BaRbFe4As4 (barium rubidium iron arsenide) (Cmmm, orthorhombic), spins ferromagnetic by PBE → magnetic moment 0.2 μB/atom
ZrTa3Si4 (Pmm2), at 6 GPa by RPBE → density of states within about 0.2 eV of the Fermi level 0.402 states/eV per atom
Zn2NBr, sheet, +1% biaxial strain in its plane by PET-OMat-S (machine-learned potential) (remark: without LO-TO splitting) → highest zone-center phonon 582 cm-1
K4V5O12 (potassium vanadium oxide) (P-3m1, trigonal) by PBE+U → magnetic moment 0.2 μB/atom
SnVS2Se2 (P3m1, trigonal), -1.6% biaxial strain in the (0001) plane by r2SCAN+rVV10 → theoretical band gap 0.0 eV
VMoN2 (vanadium molybdenum nitride) (P-6m2, hexagonal), -1.5% biaxial strain in the (0001) plane by PBEsol → volume 9 Å³/atom
In4Se3S (R3m, rhombohedral), at 2 GPa by PBE+D3(BJ) → volume 27 Å³/atom
WHfS4 (tungsten hafnium sulfide) (R3m, rhombohedral) by PBE+D3(BJ) → density of states within about 0.2 eV of the Fermi level 0.170 states/eV per atom
zirconium diselenide, two-dimensional crystal, +6% uniaxial strain in its plane, at right angles to a shortest lattice vector by PBEsol → mean distance to the nearest neighbour 2.679 Å, height between the outermost atoms 3.072 Å, shortest distance from Zr to its first shell of neighbours 2.679 Å, longest distance from Zr to its first shell of neighbours 2.731 Å, transverse strain in the plane -0.944 %
CoFe3S2Se2 (Pm, monoclinic), -1% uniaxial strain along [100] by PBEsol → volume 13 Å³/atom
Ga3As2Sb (P3m1, trigonal) by PBEsol → bulk modulus 61 GPa
CdI2-type cobalt(II) bromide by HSE06 → theoretical band gap 3.3 eV [observed: CoBr2 (P-3m1): band gap 3.0 eV (film, 1 layer, scanning tunnelling spectroscopy)]
W2MoO9 (tungsten molybdenum oxide) (P-3m1, trigonal), -0.8% uniaxial strain along [0001] by PBEsol → volume 14 Å³/atom
boron phosphide, two-dimensional crystal by HSE06@PBE → ionization potential 5.4 eV
PbGe2SiO8 (C2), +1% uniaxial strain along [100], other dimensions held by PBE → mean distance to the nearest neighbour 1.751 Å, shortest distance from Si to its first shell of neighbours 1.648 Å, longest distance from Si to its first shell of neighbours 1.649 Å
CdSMoO6, two-dimensional crystal by LDA → ionization potential 8.9 eV
CoCuGe2 (Pmn21), +1% biaxial strain in the (100) plane, other dimensions held by r2SCAN → density of states within about 0.2 eV of the Fermi level 0.379 states/eV per atom
ZnGaAlSe4 (I-4), at 2 GPa by PET-OMat-S+D3(BJ) (machine-learned potential) → volume 23 Å³/atom
selenium (P3121, trigonal) by PBEsol+D3 (remark: without LO-TO splitting) → highest zone-center phonon 202 cm-1 [observed: Se (trigonal, P3121): highest zone-centre phonon 237 cm⁻¹ (A1 Raman)]
stishovite (SiO2) (P42/mnm) by r2SCAN (remark: doubtful: it includes the strain energy of another functional's geometry) → energy relative to the P3221 structure 134.8 meV/atom
In2GaAl4Sb7 (indium gallium aluminum antimonide) (Imm2, orthorhombic) by PBE → theoretical band gap 0.3 eV
Hf2Ta2NbC5 (hafnium tantalum niobium carbide) (R-3m, rhombohedral), +2% biaxial strain in the (0001) plane by PBEsol → volume 12 Å³/atom
FeSbAs (Pmn21) by PET-OMAD-S (machine-learned potential) → volume 17 Å³/atom
ZnK4CSe (R3m, rhombohedral) by PBE → formation energy 0.0 eV/atom